Calculated properties

DFT (PBEsol) predicts that Ti2CoAuGe2 in Pmn21 has a formation energy from the elements of -0.53 eV/atom.
RPBE predicts that Al₂Y₅LaO₁₂ in Cm (remark: doubtful: it includes the strain energy of another functional's geometry) has a formation energy from the elements of -3.31 eV/atom.
Experimentally, MgGeO3 (phase not stated) has a formation enthalpy of -1208.3 kJ/mol (298 K). DFT (PBE) gives clinopyroxene MgGeO3 in C2/c (remark: doubtful: it includes the strain energy of another functional's geometry) a formation energy from the elements of -2.10 eV/atom.
DFT (PBEsol) gives ordered Hf₀.₁₂₅Zr₀.₈₇₅N in C2/m (remark: doubtful: it includes the strain energy of another functional's geometry) a formation energy from the elements of -1.97 eV/atom.
Experiment gives PtAl2 (Fm-3m) a formation enthalpy of -252 kJ/mol, or -0.8706 eV/atom (quoted from the de Boer and Pretorius compilations). DFT (PBEsol) predicts that platinum dialuminide in I4/mcm (remark: doubtful: it includes the strain energy of another functional's geometry) has a formation energy from the elements of -0.70 eV/atom.
PBE+D3(BJ) predicts that ordered W₀.₅Mo₀.₅SSe in Pm has a formation energy from the elements of -0.79 eV/atom.
DFT-LDA predicts that SnSi3Ge4 in P-43m has a formation energy from the elements of 0.06 eV/atom.
PET-OMat-S (machine-learned potential) predicts that MnCoLuSi₂ in I4̄m2 has a formation energy from the elements of -0.70 eV/atom.
DFT (PBEsol) gives SnZrBa₂O₆ in P4/mmm a formation energy from the elements of -2.90 eV/atom.
LAK gives WGeSi in I4mm (remark: doubtful: it includes the strain energy of another functional's geometry) a formation energy from the elements of 0.05 eV/atom.
rSCAN gives L12 Ni₃Fe in Pm3̄m (remark: doubtful: it includes the strain energy of another functional's geometry) a formation energy from the elements of -0.12 eV/atom.
DFT (PBEsol) predicts that Ni2GeSi in Pmn21 (remark: doubtful: it includes the strain energy of another functional's geometry) has a formation energy from the elements of -0.47 eV/atom.
r2SCAN meta-GGA gives TaSe₄ in P4/mcc (remark: doubtful: it includes the strain energy of another functional's geometry) a formation energy from the elements of -0.55 eV/atom.
MACE-MPA-0 (machine-learned potential) gives InGaAl2O6 in Cm (remark: doubtful: it relaxed to a cell whose proportions differ from the given one's by over 8%) a formation energy from the elements of -2.41 eV/atom.
PET-OMat-S+D3(BJ) (machine-learned potential) predicts that ordered Cs₁.₅K₀.₅Ag₂TiTe₄ in Amm2 has a formation energy from the elements of -0.68 eV/atom.
revPBE gives In₂GaScO₆ in R3 a formation energy from the elements of -1.92 eV/atom.
SCAN predicts that cesium hexafluorotitanate in P3̄m1 (remark: doubtful: it includes the strain energy of another functional's geometry) has a formation energy from the elements of -3.56 eV/atom.
DFT (PBE) gives RuZrBa₂O₆ in C2/m a formation energy from the elements of -2.41 eV/atom.
In experiments on K2PtBr6 (Fm-3m), the formation enthalpy is -1040 kJ/mol (single crystal, 298 K). PET-MAD-S 1.6 (machine-learned potential) predicts that cubic potassium hexabromoplatinate in Fm3̄m has a formation energy from the elements of -1.29 eV/atom.
When CdSnP2 (I-42d) is measured, the formation enthalpy is -89.8 kJ/mol. DFT (PBE) predicts that cadmium tin phosphide in R3m has a formation energy from the elements of -0.05 eV/atom.
MACE-MPA-0 (machine-learned potential) gives AlIn₂Sb₃ in Pm a formation energy from the elements of -0.13 eV/atom.
rev-vdW-DF2 predicts that a 2D form of WNbS₄ in Cm (1-layer) has a formation energy from the elements of -1.01 eV/atom.
DFT (PBE) gives ordered In₀.₂₅Ga₀.₂₅Al₀.₅Sb in P4̄m2 a formation energy from the elements of -0.15 eV/atom.
DFT (PBEsol) gives AlScGa₄In₂O₁₂ in P1 a formation energy from the elements of -2.11 eV/atom.
LAK predicts that La2ScAlO6 in R-3 has a formation energy from the elements of -3.77 eV/atom.
PBE+D3(BJ) predicts that Sn₂GeSe₆ in C2/m has a formation energy from the elements of -0.28 eV/atom.
LAK predicts that a sheet of SnHfO3 in R-3 (1 layer) (remark: doubtful: it includes the strain energy of another functional's geometry) has a formation energy from the elements of -2.86 eV/atom.
MACE-MPA-0 (machine-learned potential) gives AsTaO4 in Pnna a formation energy from the elements of -2.30 eV/atom.
PET-MAD-S 1.6 (machine-learned potential) gives a 2D form of BiSb₃Se₄Te₂ a formation energy from the elements of -0.22 eV/atom.
DFT (PBEsol) gives Ag₂SrO₂ in I4₁/amd a formation energy from the elements of -1.16 eV/atom.
SevenNet-0+D3(BJ) (machine-learned potential) predicts that ordered Zr₀.₂₅Ti₀.₇₅S₂ in Cm has a formation energy from the elements of -1.34 eV/atom.
DFT (PBE) predicts that NiPtGeSi in Pmn2₁ (remark: doubtful: it includes the strain energy of another functional's geometry) has a formation energy from the elements of -0.44 eV/atom.